Simulation summary

| Formula | Space group | System | Method | Volume per atom [Å^3/atom] | measured |
|---|---|---|---|---|---|
| HfFeCu2 | R3m | - | DFT (r2SCAN) | 13.8 | - |
| CuAg2P | P6_3cm | - | r²SCAN+rVV10 | 15.7 | - |
| SrP3 | C2/m | - | DFT (r2SCAN) | 22.3 | - |
| Y3B2 | Cmmm | - | DFT (r2SCAN) | 21.3 | - |
| Li2Nb3O3 | R-3m | - | DFT (r2SCAN) | 12.2 | - |
| Cu2Mn(PO4)2 | P-1 | - | r²SCAN+U | 11.9 | - |
| SrV3In5 | P-1 | - | DFT (r2SCAN) | 24.1 | - |
| Zr3MoN5 | P6_3/mcm | - | DFT (r2SCAN) | 11.2 | - |
| Co3ZnGa3 | Pmm2 | - | DFT (r2SCAN) | 12.8 | - |
| Mo2TcB2 | P4/mbm | - | DFT (r2SCAN) | 11.1 | - |
| Cu3AlAs2 | Pmm2 | - | r²SCAN+rVV10 | 16.3 | - |
| Li2BeCl4 | Pnma | - | r²SCAN0 | 18.6 | - |
| ZrV2O6 | P2_1/c | - | r²SCAN+U+rVV10 | 10.2 | - |
| Sr9Sm6Al6Tc4O35 | Immm | - | DFT (r2SCAN) | 12.1 | - |
| SiO2 | I4/mcm | - | DFT (r2SCAN) | 12.9 | SiO2 (P3221): volume = 12.57 Å³/atom (diffraction) |
| MnSc2HfSe6 | P31c | - | r²SCAN+rVV10 | 23.6 | - |
| MgGaAlSnAs4 | Pc | - | r²SCAN+rVV10 | 24.9 | - |
| Ba3MgO4 | P4/nmm | - | r²SCAN+rVV10 | 18.0 | - |
| LiCdZnInTe4 | I-4 | - | hybrid DFT (HSE06) | 32.5 | - |
| Lu2AlWN5 | P2_1/c | non-spin-polarized | DFT (r2SCAN) | 14.3 | - |
| SnSe3 | P21/m | - | r²SCAN+rVV10 | 26.5 | - |
| Bi2ZrO5 | P42/n | - | r²SCAN+rVV10 | 15.6 | - |
| PbY2ZrO6 | R3 | - | DFT (r2SCAN) | 14.5 | - |
| TiTa7Fe4Ir6Sn8 | P-42_1m | - | DFT (r2SCAN) | 18.3 | - |